Simulation summary

W5Ti3 (space group Cmmm, #65) | r2SCAN | density of states within about 0.2 eV of the Fermi level 1.204 states/eV per atom
Cd2Cu2Ba3As4 (space group P-3m1, #164) | r2SCAN | elastic Debye temperature 259.7 K
wolframite-type MoNiO4, uniaxial [100] strain of +2.4%, laterally clamped | r2SCAN (remark: not the ground state) | net magnetic moment 0.33 μB per atom
rutile-type IrO2 | MACE-MPA-0 (machine-learned potential) | volume 11.1 Å³ per atom [experiment: volume = 10.68 Å³/atom (diffraction)]
SnV (space group R-3m, #166) | vdW-DF3-opt2 | density of states within about 0.2 eV of the Fermi level 1.304 states/eV per atom | mean Fermi velocity 2.789 10⁵ m/s | energy relative to the P6/mmm structure 368.4 meV/atom
hexagonal Gd2O3 (space group P-3m1, #164), +3.38% [1-100]/[0001] shear strain | r2SCAN | theoretical band gap 4.09 eV [experiment: unstrained Gd2O3 (bixbyite, Ia-3): band gap = 5.3 eV]
Rh5Ta3 (space group Cmmm, #65), under biaxial strain of +1.6% in the (001) plane | PBEsol | density of states within about 0.2 eV of the Fermi level 0.815 states/eV per atom | energy relative to the unstrained cell 6.637 meV/atom | mean in-plane stress, positive in tension 4.391 GPa
HgSn2Pb2Se5 (space group Cm, #8) | PET-MAD-S 1.6 (machine-learned potential) | volume 28.6 Å³ per atom
rock salt CaO, biaxially strained by +1.6% in the (111) plane, cell otherwise fixed | LDA | theoretical smallest direct gap 3.817 eV [experiment: unstrained CaO (NaCl type, Fm-3m): smallest direct gap = 6.88 eV (single crystal, 2 K, direct gap at X point)]
Ga5B3As8 (space group R3m, #160) | PBEsol | lowest optical phonon at the zone centre (negative if imaginary) 35.29 cm⁻¹ | mean lattice thermal conductivity at 300 K 23.19 W/(m K) | lattice thermal conductivity across the c axis at 300 K 25.97 W/(m K) | lattice thermal conductivity along the c axis at 300 K 17.63 W/(m K) | mean lattice thermal conductivity at 300 K with a single isotope of each element 23.75 W/(m K)
AlBNAs (space group R3m), -1% biaxial strain in the (11-20) plane | r2SCAN | lattice constant c 16.09 Å | density 4.318 g/cm³ | mean distance to the nearest neighbour 1.785 Å | shortest distance from Al to its first shell of neighbours 1.935 Å | longest distance from Al to its first shell of neighbours 1.945 Å | strain normal to the (11-20) plane 0.355 %
Mo2BaO4 (space group Imma, #74) | r2SCAN | volume 14.4 Å³ per atom
Al2La4O (space group I4/mmm, #139), with the lattice vectors of La4Ga2O | HSE03 | theoretical band gap 0.00 eV
CoIrRuNb (space group Pmmm, #47) | HSE03+SOC | theoretical band gap 0.00 eV
Ba2OTe (space group P4/nmm, #129) | r2SCAN | static dielectric constant 15.9
Y2Sc2CAs2 (space group I4/mmm) | HSE06 | density of states within about 0.2 eV of the Fermi level 0.642 states/eV per atom
Cu2La2I (space group P-6m2, #187) | PBEsol | resistivity at 300 K 83.8 μΩ cm
monoclinic CaGe2O5, under biaxial strain of -1% in the (001) plane | PBEsol+D3(BJ) | theoretical band gap 2.74 eV
NiRuCaSi2 (space group I-4m2, #119), with the lattice vectors of CaRuPtSi2 | PBEsol | resistivity at 300 K 16.8 μΩ cm
Ti3HfC2N2 (space group I4/mmm, #139) | GFN1-xTB (tight binding) (remark: without LO-TO splitting) | highest zone-center phonon frequency 715 cm⁻¹
AlNi2Pd (space group P4/mmm, #123), at 2.5 GPa | PBEsol (remark: without LO-TO splitting) | highest zone-center phonon frequency 318 cm⁻¹
RbMg4SbBi2 (space group P4/mmm) | PBEsol | lowest optical phonon at the zone centre (negative if imaginary) 42.45 cm⁻¹
PdNiCo4Y6 (space group I4/mmm, #139) | PBEsol | density of states within about 0.4 eV of the Fermi level 0.617 states/eV per atom | spin polarisation near the Fermi level -5.19 % | shear modulus (Hill average) 43.03 GPa | Young's modulus (Hill average) 112.1 GPa | highest zone-centre vibration of the computed cell 201.5 cm⁻¹ | largest spin moment on one atom 0.719 μB
GeF4 (space group I-43m, #217), at 1 GPa | MACE-MPA-0+D3(BJ) (machine-learned potential) | lowest optical phonon at the zone centre (negative if imaginary) 111.3 cm⁻¹
CdN6 (space group C2), -1.2% uniaxial strain along [100] | r2SCAN (remark: without LO-TO splitting) | highest zone-center phonon frequency 2188 cm⁻¹
Ta2C (space group P-31m) | PBEsol | volume 13.6 Å³ per atom [experiment: Ta2C (P-3m1): volume = 13.77 Å³/atom (293 K, diffraction)]
FeNbHf (space group Imma, #74) | HISS | lowest optical phonon at the zone centre (negative if imaginary) 68.67 cm⁻¹
Al2In3As3Sb2 (space group R3m, #160), under biaxial strain of -1.5% in the (10-10) plane | PBEsol | energy relative to the unstrained cell 3.740 meV/atom | mean in-plane stress, positive in tension -1.490 GPa
MgZnO2 (space group P4/nmm), 2 + 2 superlattice | optB88-vdW | volume 9.9 Å³ per atom
Sc2SiO5 (space group I41/amd) | mBEEF | volume 12.6 Å³ per atom
Zn2AcPAsN3 (space group Cm, #8) | PET-OMat-S (machine-learned potential) | formation energy -0.58 eV per atom
InLaSe2 (space group R3m, #160) | PBEsol | theoretical smallest direct gap 1.513 eV